SOGGA run on CoFe3Ni4 [P4/mmm], sheared by +4.5% between the [100] and [001] axes finished: density of states within about 0.2 eV of the Fermi level = 0.756 states/eV per atom, spin polarisation near the Fermi level = -45.58 %, largest spin moment on one atom = 2.524 μB
PBEsol+SOC run on VNiSb [P63/mmc] finished: density of states within about 0.4 eV of the Fermi level = 0.980 states/eV per atom, largest spin moment on one atom = 0.917 μB, largest orbital moment on one atom, in size = 0.019 μB
r²SCAN run on PbSnGePAs [P1] finished: energy of formation = 0.03 eV per atom
r²SCAN run on InGa3AsSb3 [P3m1] finished: reflectance at 589 nm = 39.66 %, refractive index at 589 nm = 4.274, extinction coefficient at 589 nm = 0.721, refractive index at 193 nm = 0.967, extinction coefficient at 193 nm = 2.379
r2SCAN-L run on BaAlBr6 [Fm-3m], cell parameters taken from CaAlBr6 finished: density of states within about 0.2 eV of the Fermi level = 1.042 states/eV per atom
HSE06+BSE run on LiHfPtGa [F-43m] finished: median energy of the optical transitions = 3.581 eV
r2SCAN+D3(BJ) run on FeO4 [I-42m] finished: volume = 13.0 Å³ per atom
rev-vdW-DF2 run on Ga2Se2S [R3m] (remark: without LO-TO splitting) finished: top optical phonon = 308 cm⁻¹
AM05 run on HfNbInC [P-3m1] finished: energy of formation = -0.64 eV per atom
HSE06 run on MgCrF5 [C2/c], cell parameters taken from MnCrF5 finished: mean distance to the nearest neighbour = 1.936 Å, mean distance from the Mg site to its 7 nearest neighbours = 2.224 Å
r²SCAN run on V4C2SnPb [P-6m2] finished: energy of formation = -0.35 eV per atom
PBEsol+U run on Pb4MnSe2Te3 [I4mm] (remark: not the ground state) finished: net moment = 0.50 μB per atom
PBEsol run on RuFe3Zn4 [P4/mmm], cell parameters taken from RuFe3Al4 finished: net moment = 0.84 μB per atom
PBEsol run on Ga3PNSb [P3m1] finished: density = 5.314 g/cm³, mean distance to the nearest neighbour = 2.211 Å, lattice constant a = 3.761 Å, lattice constant c = 9.589 Å, mean distance from the N site to its 4 nearest neighbours = 2.149 Å
r²SCAN run on VNiSi [Pnma], uniaxially strained by -2.4% along [001] finished: lattice constant a = 5.979 Å, lattice constant b = 3.544 Å, lattice constant c = 6.722 Å, density = 6.421 g/cm³, mean distance to the nearest neighbour = 2.313 Å, shortest distance from Si to its first shell of neighbours = 2.231 Å [expt.: VNiSi (Pnma): a = 5.956 Å (powder, Guinier X-ray diffraction, on the paper's own axes)]
r2SCAN+D3(BJ) run on ZrS2O6 [P-3m1] finished: median energy of the optical transitions = 8.363 eV